Computed values

r2SCAN predicts that CuPd2Zn3 (space group No. 123) has an intrinsic resistivity at 300 K of 6 μΩ cm. r2SCAN predicts that ScOsGe (space group P-62m) has an intrinsic resistivity at 300 K of 92 μΩ cm. PBEsol + SOC predicts that Ca2Ge2Sn (space group No. 127) has an intrinsic resistivity at 300 K of 34 μΩ cm. r2SCAN predicts that CaGe2Rh2 (space group No. 139) has an intrinsic resistivity at 300 K of 13 μΩ cm. r2SCAN predicts that Au2Si2Y (space group No. 139) has an intrinsic resistivity at 300 K of 18 μΩ cm. PBEsol predicts that Ni3Cu (space group P4/mmm) has an intrinsic resistivity at 300 K of 8 μΩ cm. r2SCAN predicts that In2Ir3Ti2 (space group No. 166) has an intrinsic resistivity at 300 K of 19 μΩ cm. r2SCAN gives CdCuDy (space group No. 189) an intrinsic resistivity at 300 K of 24 μΩ cm. r2SCAN gives ordered ZrSb0.5As0.25P0.25 (space group No. 164) an intrinsic resistivity at 300 K of 36 μΩ cm. PBEsol + SOC gives BaSn3 (space group No. 194) an intrinsic resistivity at 300 K of 35 μΩ cm. As measured, BaSn3 (P63/mmc) has a resistivity of 200 μΩ cm (single crystal, 300 K, four-probe). r2SCAN gives Zr3Al (space group Pm-3m) an intrinsic resistivity at 300 K of 37 μΩ cm. When it is measured, the resistivity is 93 μΩ cm (293 K). PBEsol + SOC predicts that Th2Tl (space group I4/mcm) has an intrinsic resistivity at 300 K of 51 μΩ cm.